monoclinic HfSnPt2Se8 (P2/m, No. 10), uniaxial ε_[100] = +2.4%, ε_⊥ = 0 by N12-SX => calculated band-gap energy 0.93 eV
half-Heusler ErPtBi, biaxial ε_∥ = -2%, (001) plane by HSE => calculated band-gap energy 0.00 eV
chalcopyrite ZnSnN2, at 7.5 gigapascals by evGW0@r²SCAN => calculated minimum direct band gap 1.150 eV
AuInSn (R-3m) by MACE-MPA-0 (machine-learned potential) (remark: without LO-TO splitting) => highest Γ-point phonon frequency 119 cm⁻¹
LaPt2PdSi2 (P-3m1) by OFR2 => density of states within about 0.2 eV of the Fermi energy 0.438 states/eV per atom
Pd4Ni (C2/m) by SOGGA => density of states within about 0.4 eV of the Fermi energy 1.505 states/eV per atom, spin polarization around the Fermi energy -34.39 %, largest local magnetic moment (spin contribution) 0.908 μ_B
cubic ordered Mg0.75Hg0.25Te (P-43m, No. 215) by r²SCAN => softest optical mode frequency at q = 0 (negative if unstable) 33.20 cm⁻¹, Tr(κ_L)/3 at room temperature with zero isotopic mass variance 2.696 W/mK
hexagonal TaTiB4 (P6/mmm, No. 191) by r²SCAN => atomic volume 8.8 Å3/atom
tetragonal ordered GaP0.5As0.25Sb0.25 (P-4m2, No. 115) by PET-OMat-S (machine-learned potential) => atomic volume 23.7 Å3/atom
tetragonal BaFe2C2 (I4/mmm, No. 139), biaxial ε_∥ = -1.5%, (001) plane by SOGGA (remark: without LO-TO splitting) => highest Γ-point phonon frequency 658 cm⁻¹
triclinic KSnAlF6 (P1, No. 1) by GGA-PBEsol => elastic-constant Debye temperature T_D 256.4 K
tetragonal TiTaMo2Ge2 (P4mm, No. 99) by SevenNet-0 (machine-learned potential) (remark: doubtful: the cell is unstable against strain in DFT) => elastic constant C11 187.6 GPa, elastic constant C12 198.2 GPa, elastic constant C13 150.4 GPa, elastic constant C33 307.4 GPa, elastic constant C44 28.81 GPa
CsLiGeF6 (P312) by PET-MAD-S 1.6 (machine-learned potential) => atomic volume 16.6 Å3/atom
In2BiSbS2 (Cm), -1% uniaxial strain along [010] by SevenNet-0+D3(BJ) (machine-learned potential) => softest optical mode frequency at q = 0 (negative if unstable) 11.31 cm⁻¹
m-HfO2, at 2 gigapascals by RS-DDH => calculated minimum direct band gap 6.219 eV [measured: HfO2 (monoclinic, P21/c) at ambient pressure: smallest direct gap = 5.61 eV (powder, 300 K, diffuse reflectance)]
rhombohedral AlB4As5 (R3m, No. 160) by GGA-PBEsol => formation energy from the elements 0.03 eV/atom
tetragonal LaMo5 (P4/mmm, No. 123) by PET-OMat-S (machine-learned potential) => elastic constant C44 17.88 GPa, VRH Poisson's ratio 0.371, isotropic aggregate V_P 4.662 km s⁻¹, polycrystalline transverse sound velocity 2.111 km s⁻¹, elastic-constant Debye temperature T_D 269.1 K
W2SiGe (P2/m) by GGA-PBEsol (remark: without LO-TO splitting) => highest Γ-point phonon frequency 364 cm⁻¹
Lu2PtO2 (I4/mmm), on the lattice of La2PtO2 by GGA-PBEsol => density of states within about 0.2 eV of the Fermi energy 0.083 states/eV per atom
trigonal Cd2Hg4STe5 (P3m1, No. 156), [1-100] axis strained uniaxially by +1.5% by r²SCAN => atomic volume 33.9 Å3/atom
double perovskite Sr2AlNbO6 by SOGGA => atomic volume 11.7 Å3/atom
orthorhombic AuSi (Immm, No. 71), at the lattice parameters of CuSi by r²SCAN => mean nearest-neighbour (NN) spacing 2.294 Å, average distance from the Au site to its 11 nearest neighbors 2.671 Å
TiAs (P-6m2), -2% biaxial strain in the (0001) plane by LDA+SOC => net magnetization 0.24 μ_B/atom
Mo3SnS7Te (P3m1), +1% uniaxial strain along [1-100] by HSE06+D3(BJ) => calculated band-gap energy 0.00 eV
tetragonal Cu2ZnZrSe4 (I-42m, No. 121), +3% [001]/[100] shear strain by GGA-PBEsol (remark: doubtful) => static ε_r 13.5
Rb2AgF5 (P4/mmm) by GGA-PBEsol => softest optical mode frequency at q = 0 (negative if unstable) 44.22 cm⁻¹
monoclinic ordered Ga0.4Al0.6P (C2, No. 5) by LDA => calculated minimum direct band gap 1.973 eV
TiS2 (P42/mnm), at 6 GPa by GGA-PBEsol => calculated band-gap energy 0.00 eV [measured: TiS2 (C6, P-3m1) at ambient pressure: optical gap = 0.7 eV (298 K, Ti1+xS2, x near 0)]
cubic ordered Ge0.5Si2.5N4 (F-43m, No. 216) by v2-sregTM => calculated band-gap energy 3.72 eV
orthorhombic Bi2WO6 (Aea2, No. 41), [010] axis strained uniaxially by -0.75% by GGA-PBEsol => strain energy per atom 0.206 meV per atom, σ_uniaxial (tensile > 0) -0.641 GPa
Sn2GeSi (Pmm2) by SevenNet-0 (machine-learned potential) (remark: doubtful: it relaxed to a cell whose proportions differ from the given one's by over 8%) => softest optical mode frequency at q = 0 (negative if unstable) 69.45 cm⁻¹
tetragonal Cs2PbH4 (I4/mmm, No. 139) by PBEsol+SOC => Hill shear modulus 10.06 GPa, VRH-averaged elastic modulus E 25.36 GPa, elastic constant C11 43.25 GPa, elastic constant C12 10.42 GPa, elastic constant C13 6.10 GPa, elastic constant C33 30.00 GPa